{"formula": "tetragonal scheelite BiVO4", "sg": "I41/a", "xc": "AM05", "computed largest Eg near the Fermi energy [eV]": 2.139, "computed HOMO-LUMO energy gap ΔEHL [eV]": 2.139}
{"formula": "monoclinic KAgCdS2", "sg": "No. 13", "xc": "PBEsol+D3(BJ)", "computed largest Eg near the Fermi energy [eV]": 1.821, "computed HOMO-LUMO energy gap ΔEHL [eV]": 1.821, "measured": "KAgCdS2 (alloy, P-3m1): band gap = 1.92 eV (diffuse reflectance)"}
{"formula": "Ge6SSeTe4", "sg": "P3m1", "xc": "r2SCANh", "computed largest Eg near the Fermi energy [eV]": 0.763, "computed HOMO-LUMO energy gap ΔEHL [eV]": 0.763}
{"formula": "rhombohedral In4Te2SeS", "sg": "No. 160", "case": "point defect Al_In (site 1 of 4), 1 in 16", "xc": "r2SCAN+D3(BJ)-ATM+SOC", "computed largest Eg near the Fermi energy [eV]": 0.650, "computed HOMO-LUMO energy gap ΔEHL [eV]": 0.650}
{"formula": "rhombohedral Ag3TaSSe3", "sg": "No. 160", "case": "point defect V_Ag^×, 32-atom cell", "xc": "GAM", "computed largest Eg near the Fermi energy [eV]": 1.731, "computed HOMO-LUMO energy gap ΔEHL [eV]": 0.000}
{"formula": "monoclinic ScIn6GaN8", "sg": "No. 12", "case": "point defect V_N^× (site 2 of 4), 32-atom cell", "xc": "DFT-HSE06", "computed largest Eg near the Fermi energy [eV]": 0.387, "computed HOMO-LUMO energy gap ΔEHL [eV]": 0.000}
{"formula": "3C-SiC", "case": "point defect Te_Si, 1 in 16", "xc": "DFT-HSE06", "computed largest Eg near the Fermi energy [eV]": 2.004, "computed HOMO-LUMO energy gap ΔEHL [eV]": 0.000, "measured": "undoped SiC (3C, F-43m): band gap = 2.39 eV (298 K)"}
{"formula": "SrUO4", "sg": "R-3m", "case": "S substituting for O (10-fold site), 2.08% S", "xc": "DFT-HSE06", "computed largest Eg near the Fermi energy [eV]": 3.099, "computed HOMO-LUMO energy gap ΔEHL [eV]": 3.099}
{"formula": "triclinic Cu4Ga3AlSe8", "sg": "No. 1", "case": "point defect V_Se^× (site 7 of 8), 32-atom cell", "xc": "DFT-HSE06", "computed largest Eg near the Fermi energy [eV]": 1.748, "computed HOMO-LUMO energy gap ΔEHL [eV]": 1.748}
{"formula": "cubic CuBC4N4", "sg": "No. 215", "case": "point defect F_B, 1 in 4", "xc": "HSE12s", "remark": "doubtful: the cell isn't fully relaxed", "computed largest Eg near the Fermi energy [eV]": 3.005, "computed HOMO-LUMO energy gap ΔEHL [eV]": 3.005}
{"formula": "tetragonal Ga4PAs3", "sg": "No. 115", "case": "point defect N_P, 1 in 4", "xc": "DD-r2SCANH", "computed largest Eg near the Fermi energy [eV]": 0.975, "computed HOMO-LUMO energy gap ΔEHL [eV]": 0.975, "measured": "Ga4PAs3 (alloy, F-43m): band gap = 1.72 eV (film, photoluminescence)"}
{"formula": "triclinic MgHgSe2", "sg": "No. 1", "case": "point defect Li_Hg (site 1 of 2), 1 in 8", "xc": "DFT-HSE06", "remark": "doubtful: the run may have ended in a false, metastable or unconverged electronic or spin state", "computed largest Eg near the Fermi energy [eV]": 1.735, "computed HOMO-LUMO energy gap ΔEHL [eV]": 0.000}
{"formula": "Ag3NO3Se", "sg": "R3c", "case": "Sb substituting for Ag, 1 in 12", "xc": "HSEsol", "computed largest Eg near the Fermi energy [eV]": 1.057, "computed HOMO-LUMO energy gap ΔEHL [eV]": 1.034}
{"formula": "tetragonal Hg4SSe2Te", "sg": "No. 121", "case": "point defect V_S^×, 32-atom cell", "xc": "DFT-r2SCAN", "computed largest Eg near the Fermi energy [eV]": 0.281, "computed HOMO-LUMO energy gap ΔEHL [eV]": 0.281}
{"formula": "triclinic Si8Ge3Sn5", "sg": "No. 1", "case": "point defect C_Sn (next to 1 Ge and 3 Si), 1 in 10", "xc": "B3LYP", "computed largest Eg near the Fermi energy [eV]": 0.585, "computed HOMO-LUMO energy gap ΔEHL [eV]": 0.585}
{"formula": "monoclinic Si2CN4", "sg": "No. 7", "case": "point defect Li_Si, 1 in 8", "xc": "PBE0", "computed largest Eg near the Fermi energy [eV]": 3.865, "computed HOMO-LUMO energy gap ΔEHL [eV]": 1.997, "total spin magnetic moment of the cell [Bohr magnetons]": 3, "maximum spin magnetic moment on a single atom [Bohr magnetons]": 0.542}
{"formula": "orthorhombic Fr2Ga3", "sg": "No. 69", "xc": "r2SCAN0+SOC", "computed largest Eg near the Fermi energy [eV]": 0.838, "computed HOMO-LUMO energy gap ΔEHL [eV]": 0.838}
{"formula": "monoclinic Hf3SnO8", "sg": "No. 12", "xc": "HSE12", "computed largest Eg near the Fermi energy [eV]": 5.027, "computed HOMO-LUMO energy gap ΔEHL [eV]": 5.027}
{"formula": "SnSb2Te4", "sg": "R-3m", "xc": "DFT-r2SCAN", "computed largest Eg near the Fermi energy [eV]": 0.409, "computed HOMO-LUMO energy gap ΔEHL [eV]": 0.409}
{"formula": "monoclinic Ag5Hg4P8Cl5", "sg": "No. 12", "case": "point defect V_P^× (next to 1 Ag, 2 Hg and 1 P), 44-atom cell", "xc": "DFT-HSE06", "remark": "doubtful: a missing or small moment may come from starting with too little spin, or none", "computed largest Eg near the Fermi energy [eV]": 0.703, "computed HOMO-LUMO energy gap ΔEHL [eV]": 0.000}
{"formula": "tetragonal Cu2BiInSe4", "sg": "No. 121", "case": "point defect Cd_Bi, 1 in 4", "xc": "DFT-r2SCAN", "computed largest Eg near the Fermi energy [eV]": 0.820, "computed HOMO-LUMO energy gap ΔEHL [eV]": 0.000}
{"formula": "8H-ZnS", "case": "point defect Hg_Zn (site 2 of 4), 12.5% Hg", "xc": "TASK", "computed largest Eg near the Fermi energy [eV]": 2.230, "computed HOMO-LUMO energy gap ΔEHL [eV]": 2.230, "measured": "undoped ZnS (8H, P63mc): band gap = 3.83 eV"}
{"formula": "trigonal In2Al4As3Sb3", "sg": "No. 156", "case": "point defect Bi_Sb (site 3 of 3), 1 in 12", "xc": "r2SCAN0", "computed largest Eg near the Fermi energy [eV]": 1.091, "computed HOMO-LUMO energy gap ΔEHL [eV]": 1.091}
{"formula": "PNO", "sg": "P32", "case": "C substituting for N, 11.1% C", "xc": "GW (G0W0 from r2SCAN)", "computed largest Eg near the Fermi energy [eV]": 3.813, "computed HOMO-LUMO energy gap ΔEHL [eV]": 3.024}